First-principles data

compound, space group, case, theory, remark, result, experiment
Ba₂CaPt₇Al₂, "R3̄m, no. 166", -, DFT-HSE06, -, average DOS within approximately ±0.4 eV of the Fermi level 0.290 states/eV per atom, -
RhCo₄Ga₅, "P4/mmm, no. 123", -, DFT-r2SCAN, -, average DOS within approximately ±0.4 eV of the Fermi level 0.427 states/eV per atom; spin polarization ratio near the Fermi energy 15.32 %; largest on-site spin moment 0.637 μ_B, -
Y₈Bi₂TeS₅, "Immm, no. 71", -, OFR2, -, average DOS within approximately ±0.4 eV of the Fermi level 0.419 states/eV per atom, -
WTiMo₂S₈, "Imm2, no. 44", "neutral Mo monovacancy (V_Mo), supercell size: 24 atoms", rVV10, "doubtful: the cell, or its vacuum, may be too small for this result", average DOS within approximately ±0.4 eV of the Fermi level 0.479 states/eV per atom, -
Ta₃W₂Mo₂P₇, "P3m1, no. 156", -, mBEEF, -, average DOS within approximately ±0.4 eV of the Fermi level 0.345 states/eV per atom, -
CrCu7, Fm-3m, "neutral Cr-on-Cu antisite (next to 12 Cu), 32-atom cell", optPBE-vdW, -, average DOS within approximately ±0.4 eV of the Fermi level 0.433 states/eV per atom; spin polarization ratio near the Fermi energy -1.92 %; total magnetization of the cell 20.55 μ_B; largest on-site spin moment 3.401 μ_B, -
Ba2Ga3Si, Fmmm, "In substituting for Si, 1 in 4", DFT-r2SCAN, -, average DOS within approximately ±0.4 eV of the Fermi level 0.455 states/eV per atom, -
hexagonal Mn₃Ge, -, -, DFT-HSE06, -, average DOS within approximately ±0.4 eV of the Fermi level 0.515 states/eV per atom; spin polarization ratio near the Fermi energy -53.92 %; largest on-site spin moment 4.281 μ_B, "ordered moment 2.2 μB (hexagonal, breathing kagome, for Mn, 10 K, polarized neutron diffraction)"